DFT results

1. Au₂HgSiSSe₃ (Cm): GGA-PBEsol (remark: doubtful: it relaxed to a cell whose proportions differ from the given one's by over 8%) conduction-band effective mass 0.38 m_e
2. LaH2Br (R-3m): r²SCAN+rVV10 ΔEf -1.36 eV/atom
3. wurtzite boron monoarsenide, +0.5% biaxial strain in the (10-10) plane: r²SCAN mean atomic volume 13.8 Å³/atom; vs measured: unstrained BAs (F-43m): volume = 13.63 Å³/atom (diffraction)
4. lanthanum scandium oxide (LaScO₃) (P2₁/m): r²SCAN ΔEf -3.78 eV/atom